{"formula": "orthorhombic magnesium silicon nitride", "xc": "r2SCAN with independent particles and HSE06's gap, at long wavelengths", "IPA birefringence Δn(0) in the static limit": 0.019, "index of refraction n(λ → ∞) at the independent-particle level": 1.97}
{"formula": "As1 Ni1 O3", "sg": "P1", "xc": "r2SCAN+U with independent particles and r2SCAN+U's gap, at long wavelengths", "IPA birefringence Δn(0) in the static limit": 0.059, "index of refraction n(λ → ∞) at the independent-particle level": 2.04}
{"formula": "wolframite-type ScNbO4", "sg": "P2/c", "xc": "r2SCAN with independent particles and HSE06's gap, at long wavelengths", "IPA birefringence Δn(0) in the static limit": 0.106, "index of refraction n(λ → ∞) at the independent-particle level": 2.16}
{"formula": "Ca1 H6 Mg2", "sg": "P4/mmm", "xc": "r2SCAN+rVV10 with independent particles and HSE06's gap, at long wavelengths", "IPA birefringence Δn(0) in the static limit": 0.051, "index of refraction n(λ → ∞) at the independent-particle level": 1.84}
{"formula": "calcite-type indium borate", "xc": "r2SCAN+rVV10 with independent particles and HSE06's gap, at long wavelengths", "IPA birefringence Δn(0) in the static limit": 0.080, "index of refraction n(λ → ∞) at the independent-particle level": 1.79, "expt.": "refractive index = 1.7717 (at 643.8 nm, along c, minimum-deviation prism)"}
{"formula": "tellurium dioxide", "sg": "P2_12_12_1", "xc": "r2SCAN with independent particles and HSE06's gap, at long wavelengths", "IPA birefringence Δn(0) in the static limit": 0.099, "index of refraction n(λ → ∞) at the independent-particle level": 2.23, "expt.": "TeO2 (phase not stated): refractive index = 2.35 (visible); TeO2 (tellurite, Pbca): size of the birefringence = 0.35 (single crystal, at 671 nm)"}
{"formula": "RbPbIO6", "sg": "P312", "xc": "r2SCAN with independent particles and HSE06's gap, at long wavelengths", "IPA birefringence Δn(0) in the static limit": 0.104, "index of refraction n(λ → ∞) at the independent-particle level": 1.79}
{"formula": "Cu1 F1 Nb1 O3", "sg": "P-1", "xc": "r2SCAN+U with independent particles and r2SCAN+U's gap, at long wavelengths", "IPA birefringence Δn(0) in the static limit": 0.306, "index of refraction n(λ → ∞) at the independent-particle level": 2.22}
{"formula": "stannite Cu2ZnSiTe4", "xc": "r2SCAN+rVV10 with independent particles and HSE06's gap, at long wavelengths", "IPA birefringence Δn(0) in the static limit": 0.123, "index of refraction n(λ → ∞) at the independent-particle level": 3.16}
{"formula": "Mo1 O4 Sc1", "sg": "P-1", "xc": "r2SCAN with independent particles and HSE06's gap, at long wavelengths", "IPA birefringence Δn(0) in the static limit": 0.470, "index of refraction n(λ → ∞) at the independent-particle level": 2.57}
{"formula": "V3MoO6", "sg": "R3", "xc": "r2SCAN+U with independent particles and r2SCAN+U's gap, at long wavelengths", "IPA birefringence Δn(0) in the static limit": 0.039, "index of refraction n(λ → ∞) at the independent-particle level": 2.67}
{"formula": "K2 Li1 Nb1 Se4", "sg": "Fddd", "xc": "r2SCAN+rVV10 with independent particles and HSE06's gap, at long wavelengths", "IPA birefringence Δn(0) in the static limit": 0.081, "index of refraction n(λ → ∞) at the independent-particle level": 2.25}
{"formula": "Ca1 Cd2 O4 Sr1", "sg": "Cmmm", "xc": "r2SCAN with independent particles and HSE06's gap, at long wavelengths", "IPA birefringence Δn(0) in the static limit": 0.016, "index of refraction n(λ → ∞) at the independent-particle level": 2.11}
{"formula": "As2 Cs1 Te4", "sg": "P1", "xc": "r2SCAN+rVV10 with independent particles and HSE06's gap, at long wavelengths", "IPA birefringence Δn(0) in the static limit": 0.602, "index of refraction n(λ → ∞) at the independent-particle level": 3.30}
{"formula": "ordered Mg0.2Cd0.8S", "sg": "I-4", "xc": "r2SCAN with independent particles and G0W0's gap, at long wavelengths", "IPA birefringence Δn(0) in the static limit": 0.001, "index of refraction n(λ → ∞) at the independent-particle level": 2.18}
{"formula": "Fe4 Mn1 O8 Zn1", "sg": "F-43m", "xc": "r2SCAN+U with independent particles and r2SCAN+U's gap, at long wavelengths", "IPA birefringence Δn(0) in the static limit": 0.000, "index of refraction n(λ → ∞) at the independent-particle level": 2.34}